First-principles data

| Crystal | Space group | System | Method | Remark | Result | experiment |
|---|---|---|---|---|---|---|
| monoclinic PbGe<sub>3</sub>Si<sub>2</sub>N<sub>8</sub> | Pm | -3.6% strain along the [010] axis, no transverse cell relaxation | PW91 | - | average electron effective mass 0.38 m0 | - |
| rhombohedral CsCdN<sub>3</sub>O<sub>6</sub> | R3 | - | GGA-PBEsol | - | formation energy -0.76 eV per atom | - |
| monoclinic Ge<sub>2</sub>CO<sub>6</sub> | C2 | keeping the Si<sub>2</sub>CO<sub>6</sub> lattice | MACE-MPA-0 (machine-learned potential) | - | G<sub>VRH</sub> 40.11 GPa; VRH Young's modulus 107.3 GPa; ν<sub>H</sub> 0.338; longitudinal acoustic velocity (polycrystalline average) 6.133 km/s; speed of sound (shear waves, polycrystal) 3.034 km/s; Debye temperature from elastic wave velocities 459.8 K | - |
| NiPS3 | - | sheet | LDA | doubtful | length of lattice vector a 5.666 angstrom; mean nearest-neighbour (NN) spacing 2.094 angstrom; thickness d from the bottommost to the topmost atom 2.866 angstrom; shortest Ni–neighbor distance in the first coordination shell 2.326 angstrom; longest Ni–X distance (X = first-shell neighbor) 2.326 angstrom | - |
| rhombohedral potassium hexafluoroarsenate (KAsF<sub>6</sub>) | R-3 | - | GGA-PBEsol | - | D<sub>calc</sub> 3.318 g/cm^3; mean nearest-neighbour (NN) spacing 1.902 angstrom; length of lattice vector a 7.401 angstrom; cell length c 7.217 angstrom; mean bond length between the K site and its 12 nearest neighbours 2.914 angstrom | a = 7.348, c = 7.274 Å (291 K, diffraction) |
| reidite (ZrSiO4) | I41/a | +0.5% biaxial strain in the (001) plane | SevenNet-0+D3(BJ) (machine-learned potential) | - | atomic volume 10.0 A^3/atom | unstrained ZrSiO4 (I41/a): volume = 10.09 Å³/atom (diffraction) |
| orthorhombic nickel germanide | - | +2% [010] uniaxial strain | PET-OMAD-S (machine-learned potential) | - | atomic volume 13.1 A^3/atom | unstrained NiGe (Pnma): volume = 13.40 Å³/atom (diffraction) |
| rhombohedral Be<sub>2</sub>Zn<sub>3</sub>S<sub>4</sub>Se | R3m | +0.8% [11-20] uniaxial strain | PET-MAD-S 1.6 (machine-learned potential) | - | total energy per atom referenced to zero strain 0.384 meV per atom; longitudinal stress in uniaxial tension (+) or compression (−) 0.851 GPa | - |
| Sc2AlN3 | I4/mmm | - | r²SCAN | - | calculated minimum direct band gap 0.791 eV | - |
| orthorhombic Y<sub>2</sub>GaSn<sub>2</sub>As | Amm2 | - | GGA-PBE | - | length of lattice vector a 6.168 angstrom; lattice constant b 4.415 angstrom; cell length c 10.67 angstrom; D<sub>calc</sub> 6.402 g/cm^3; mean nearest-neighbour (NN) spacing 2.978 angstrom; shortest Y–neighbor distance in the first coordination shell 2.935 angstrom | - |
| rhombohedral ordered ZnSe<sub>0.5</sub>Te<sub>0.5</sub> | R3m | biaxial ε<sub>∥</sub> = -3%, (0001) plane | Stillinger-Weber (force field) | - | lowest optical-branch frequency at the BZ center (negative for an imaginary mode) 75.44 cm^-1 | - |
| tetragonal germanium monohydride (GeH) | P4<sub>2</sub>/mmc | - | LDA | - | atomic volume 11.4 A^3/atom | - |
| tetragonal MgFeO<sub>2</sub> | P4/mmm | - | MACE-MPA-0 (machine-learned potential) | - | elastic stiffness c11 265.9 GPa; elastic stiffness c12 185.8 GPa; elastic stiffness c13 -6.99 GPa; elastic stiffness c33 235.2 GPa; elastic stiffness c44 -8.50 GPa | - |
| hexagonal ordered Ta<sub>0.5</sub>Nb<sub>0.5</sub>C | P-6m2 | - | PET-OMAD-S (machine-learned potential) | without LO-TO splitting | ω<sub>max</sub>(Γ) 656 cm^-1 | - |
| orthorhombic boron nitride (BN) | Fmm2 | +2% strain along the [010] axis, no transverse cell relaxation | GFN1-xTB (tight binding) | - | total energy per atom referenced to zero strain 0.113 meV per atom; longitudinal stress in uniaxial tension (+) or compression (−) 0.184 GPa | - |
| trigonal InGaAlAs<sub>3</sub> | P3m1 | - | revPBE | doubtful: the gap is so narrow that the bands may be crossed or inverted | calculated minimum direct band gap 0.103 eV | - |